{"compound": "ScGa2N3", "space_group": "Imm2", "method": "r2SCAN meta-GGA", "effective mass of electrons [m_e]": 0.31}
{"compound": "LiNbO3-type MgTiO3", "space_group": "R3c", "method": "rigid-ion Morse (force field)", "remark": "without LO-TO splitting", "ω_max(Γ) [cm⁻¹]": 822, "measured": "MgTiO3 (R-3): highest zone-centre phonon 714 cm⁻¹ (powder, 293 K, Raman spectroscopy)"}
{"compound": "2H beta-GaSe", "system": "(0001) in-plane biaxial strain of -1%", "method": "SevenNet-l3i5+D3(BJ) (machine-learned potential)", "strain energy [meV atom⁻¹]": 1.771, "mean in-plane stress σ_∥ (positive = tensile) [GPa]": -1.180}
{"compound": "VCl2I2", "space_group": "Cmmm", "method": "r²SCAN+D3(BJ)", "magnetic moment per atom [μB/atom]": 0.20}
{"compound": "ordered Cd0.5Zn0.5O", "space_group": "P4/nmm, no. 129", "method": "rev-vdW-DF2", "formation energy from the elements [eV atom⁻¹]": -0.94}
{"compound": "TlKTeCl6", "space_group": "P4_2/mmc, no. 131", "method": "DFT-LDA", "theoretical density [g cm⁻³]": 4.164, "average nearest-neighbor distance [Å]": 2.725, "lattice parameter a [Å]": 6.904, "cell length c [Å]": 9.767}
{"compound": "Ti2Nb2CN3", "space_group": "Cmmm, no. 65", "method": "PET-MAD-S 1.6 (machine-learned potential)", "remark": "without LO-TO splitting", "ω_max(Γ) [cm⁻¹]": 726}
{"compound": "ordered In0.5Ga0.25Al0.25N", "space_group": "Pm, no. 6", "system": "ε_[010] = +2%, uniaxial", "method": "DFT-LDA", "effective mass of electrons [m_e]": 0.13}
{"compound": "MnFeSb", "space_group": "P4/nmm", "system": "on the lattice of MnFeAs", "method": "GGA-PBEsol", "average nearest-neighbor distance [Å]": 2.391, "mean distance between the antimony site and the 9 closest atoms [Å]": 2.584}
{"compound": "Hf3S3Te2Se", "space_group": "P31m, no. 157", "method": "PBE+D3(BJ)", "average volume per atom [Å³ per atom]": 24.6}
{"compound": "CdZnSn4O10", "space_group": "Amm2", "method": "GGA-PBEsol", "formation energy from the elements [eV atom⁻¹]": -1.56}
{"compound": "ZrCrN2", "space_group": "P-3m1", "system": "on the lattice of ZrMoN2", "method": "GGA-PBEsol", "magnetic moment per atom [μB/atom]": 0.48}